With vdW-DF-cx, we obtain for a neutral Si vacancy (VSi) in bridgmanite (MgO3Si) (Pnma, orthorhombic) (40-atom simulation cell) a calculated largest eigenvalue gap in the neighborhood of the Fermi level of 5.646 eV and a calculated energy gap between occupied and unoccupied states of 0.000 eV. Experiment gives undoped MgO3Si (enstatite, Pbca) a band gap of 8.8 eV (300 K, normal-incidence specular reflectance).
With HSE06+D3(BJ), we obtain for 3C-SiC (F-43m) a calculated largest eigenvalue gap in the neighborhood of the Fermi level of 2.253 eV and a calculated energy gap between occupied and unoccupied states of 2.253 eV. As measured, it has a band gap of 2.39 eV (3C).
With HSE06@PBE, we obtain for Ge2N4Si (P2_1/m, monoclinic) a calculated largest eigenvalue gap in the neighborhood of the Fermi level of 4.255 eV and a calculated energy gap between occupied and unoccupied states of 4.255 eV.
With GFN1-xTB (tight binding), we obtain for GeSi2 (P3m1, trigonal) a calculated largest eigenvalue gap in the neighborhood of the Fermi level of 0.278 eV and a calculated energy gap between occupied and unoccupied states of 0.278 eV.
With PBE+D3(BJ), we obtain for a P atom occupying an O lattice site (PO) in hexagonal CdH2O2 ((0001) biaxial strain ε∥ = -1.6% (ordered-cell indexing), 1 of 12 sublattice sites) a calculated largest eigenvalue gap in the neighborhood of the Fermi level of 0.851 eV and a calculated energy gap between occupied and unoccupied states of 0.000 eV. Measurements on CdH2O2 (P-3m1) find a band gap of 4.45 eV (nanostructure, 40 nm, optical absorption).
Calculations on a Bi atom occupying a Ge lattice site (BiGe) in As2Ge2Te5 (P-3m1, trigonal) (1 out of 8) with RPBE yield a calculated largest eigenvalue gap in the neighborhood of the Fermi level of 0.232 eV and a calculated energy gap between occupied and unoccupied states of 0.000 eV.
With r2SCAN+D4, we obtain for P substituting for O in HCdOCl (P63mc) (1 in 8) a calculated largest eigenvalue gap in the neighborhood of the Fermi level of 1.833 eV and a calculated energy gap between occupied and unoccupied states of 0.000 eV.
With DFT-HSE06, we obtain for Hf substituting for Ti (5-fold site) in Pb3ZrTi2O9 (Pm) (1 in 4) a calculated largest eigenvalue gap in the neighborhood of the Fermi level of 3.458 eV and a calculated energy gap between occupied and unoccupied states of 3.458 eV.
Calculations on a Te atom occupying an I lattice site (TeI) (site 1 of 3) in I6Pb2Sn (P-3m1, trigonal) (1 out of 24) with DFT (LDA) yield a calculated largest eigenvalue gap in the neighborhood of the Fermi level of 1.602 eV and a calculated energy gap between occupied and unoccupied states of 0.000 eV.
With DFT-PBEsol, we obtain for a Sb atom occupying a Si lattice site (SbSi) (4-fold site) in O4Se2Si3 (C2, monoclinic) (1 out of 9) a calculated largest eigenvalue gap in the neighborhood of the Fermi level of 0.888 eV and a calculated energy gap between occupied and unoccupied states of 0.000 eV.
Calculations on a neutral S vacancy (VS) in In4SSeTe2 (P3m1, trigonal) (32-atom simulation cell) with HSE06@PBE yield a calculated largest eigenvalue gap in the neighborhood of the Fermi level of 0.592 eV and a calculated energy gap between occupied and unoccupied states of 0.592 eV.
With mBJ, we obtain for an O atom occupying a N lattice site (ON) in spinel N4Sn3 (12.5% O-doped) a calculated largest eigenvalue gap in the neighborhood of the Fermi level of 0.406 eV and a calculated energy gap between occupied and unoccupied states of 0.000 eV. Measurements on undoped N4Sn3 (γ, spinel, Fd-3m) find a band gap of 1.6 eV (direct, approximate).